Simulation summary

At the r2SCAN level, CaMg2Ir [Cmcm, No. 63] shows a N(E) within ~0.4 eV of EF of 0.408 states/eV per atom.
According to PBEsol, a neutral Se antisite on the Zr site (Se_Zr) in Zr3TiIn3Se8 [R-3m, No. 166] (30-atom supercell) has a mean outward displacement of first-shell atoms from the defect site of 0.077 angstrom and a largest host-atom relaxation distance of 0.842 angstrom.
At the r2SCAN level, the (010) facet of TaNiP [Pnma, No. 62] (7.1 Å thick) shows a surface formation energy of 2.30 J/m².
At the r2SCAN level, the (11-20) surface of CsK2At3 [P-3m1] (10.4 Å film) shows a calculated VBM–CBM gap of 3.46 eV.
According to HSE06, MgC2 [C2/m] has a calculated VBM–CBM gap of 3.63 eV.
At the PBEsol level, Co5IrPd6 [Cm] (far pair) shows a N(E) within ~0.4 eV of EF of 1.140 states/eV per atom, a spin polarisation in the vicinity of the Fermi level of -38.54 %, a total magnetic moment per cell of 23.59 μ_B, a highest spin moment of any atom of 2.012 μ_B and an energy change ΔE on forming the pair from isolated defects of 0.308 eV.
According to r²SCAN+D3(BJ)-ATM+SOC, a neutral Y vacancy (site 2 of 2) in Y3Cu4Si2 [C2/m] (27-atom cell, from the pure elements) (remark: doubtful: it includes the strain energy of another functional's geometry) has a formation enthalpy of 4.55 eV.
According to HSE06, Cr substituting for Mo (next to 2 Mo, 4 Nb and 2 Ti) in TiNb2Mo5 [I4/mmm] (5% Cr) (remark: doubtful: the k-mesh, or the interpolation on it, may be too coarse) has a N(E) within ~0.4 eV of EF of 0.659 states/eV per atom.
At the HSE06 level, a neutral Ge monovacancy (V_Ge) in AgGeTaO5 [C2/c, No. 15] (32-atom supercell, elemental reference states) (remark: doubtful: it includes the strain energy of another functional's geometry) shows a formation enthalpy of 10.11 eV.
According to r2SCAN, Ag3In [P63/mmc, No. 194] has an average volume per atom of 18.3 Å³/atom. When Ag3In (Pm-3m) is measured, the volume is 17.79 Å³/atom (diffraction).
According to PBEsol, the (100) facet of Cs2IrFCl5 [I4mm, No. 107] (10.7 Å thick) has a magnetic moment of 0.11 μ_B/atom.
According to HSE06, Pt3CuAl2 [P4/mmm, No. 123] (remark: doubtful: it includes the strain energy of another functional's geometry) has a formation energy of -0.92 eV per atom.
According to PET-MAD-S 1.6 (machine-learned potential), the (010) facet of Mg6InGa5 [C2/m, No. 12] (19.3 Å thick) (remark: doubtful) has a surface formation energy of 0.71 J/m².
At the HSEsol+SOC level, the (110) facet of CaY2Cu [P4/mmm, No. 123] (9.9 Å thick) shows a N(E) within ~0.2 eV of EF of 0.693 states/eV per atom.
At the HSE06 level, LaAuAl3Ga3 [P4mm, No. 99] shows a N(E) within ~0.4 eV of EF of 0.198 states/eV per atom.
At the HISS level, a neutral Y monovacancy (V_Y) (site 1 of 2) in ordered YSc1.5Al0.5N3 [C2, No. 5] (48-atom supercell) (remark: doubtful: the moment doesn't fit the electron count, so bands are partly filled on this k-mesh) shows a calculated largest energy gap near the Fermi level of 0.849 eV, a calculated E_LUMO − E_HOMO of 0.000 eV, a total magnetic moment per cell of 2.249 μ_B and a highest spin moment of any atom of 0.711 μ_B.
According to HSE12, Fe9Al15O32 [C2/m, No. 12] (remark: not the ground state) has a highest spin moment of any atom of 4.184 μ_B.
At the r²SCAN+rVV10 level, a Fe atom occupying a Zn lattice site (Fe_Zn) (site 2 of 3) in ordered Hg0.25Zn0.75Se0.5Te0.5 [R3m, No. 160] (1 in every 12 substituted) shows a highest spin moment of any atom of 3.389 μ_B.
At the PBEsol level, Mn7FeAl8 [Fd-3m, No. 227] (two solute atoms far from each other) shows a minimum Fe–Fe separation of 5.039 angstrom.
According to revTPSS, NbRu2Li [Fm-3m, No. 225] has a calculated VBM–CBM gap of 0.00 eV.
According to PBEsol, the (001) facet of FeCo2Al8 [Immm, No. 71] (5.3 Å thick) (remark: not the ground state) has a magnetic moment of 0.00 μ_B/atom.
At the HSE06 level, Sc6BiSe3 [P21/m, No. 11] shows a N(E) within ~0.4 eV of EF of 0.511 states/eV per atom.
At the r²SCAN+rVV10 level, the (100) facet of Si7C [I-42m, No. 121] (5.2 Å thick) shows a calculated minimum direct band gap of 0.369 eV.
According to PBEsol, a neutral Pt monovacancy (V_Pt) in MgPtCu4 [F-43m, No. 216] (24-atom supercell, elemental reference states) has a formation enthalpy of 2.27 eV.